First-principles data

formula, symmetry, system, functional, calculated minimum direct energy gap [eV], measured
cubic SrTiO3, -, keeping the BaTiO3 lattice, HSEsol, 3.451, "unstrained SrTiO3 (perovskite, Pm-3m): smallest direct gap 3.75 eV (ellipsometry)"
ordered Ga0.875Al0.125Sb, #25, "(001) biaxial strain, ε = -2.4%", HSE06@PBE, 0.921, -
InGaAl2N4, P-42m, +0.5% biaxial strain in the (001) plane, PBE0, 3.820, -
ordered InSe0.5S0.5, #186, -, HSE, 1.396, -
Ge1 Hf1 Mg2 O6, #146, "(0001) biaxial strain, ε = +1.5%", HSE06@PBE, 5.154, -
cubic HfO2, -, -, r²SCAN, 4.358, "HfO2 (monoclinic, P21/c): smallest direct gap 5.61 eV (powder, 300 K, diffuse reflectance)"
InSc3O6, Cm, +3.6% biaxial strain in the (010) plane, PW91, 3.259, -
wurtzite GaN, P63mc, -, GW (G0W0@PBE), 2.919, "band gap 3.4 eV (wurtzite, optical)"
BaSrZr2O6, P4/mmm, "+2.4% uniaxial strain along [001], other dimensions held", GGA-PBEsol, 3.165, -
TiO2, P42/nmc, on the lattice of ZrO2, HSE, 3.374, "unstrained TiO2 (anatase, I41/amd): smallest direct gap 3.5 eV"
ordered In0.5Ga0.5P, #156, "[11-20], [1-100] shear strain component = +4.5%", WC, 0.428, "unstrained In0.5Ga0.5P (alloy, F-43m): band gap 1.9 eV (298 K, direct, random alloy (disordered Ga/In))"
Mg1 O1, #225, "(111) biaxial strain, ε = +0.8%", GW (G0W0@PBE), 6.682, "unstrained Mg1 O1 (rocksalt, Fm-3m): band gap 7.77 eV (300 K)"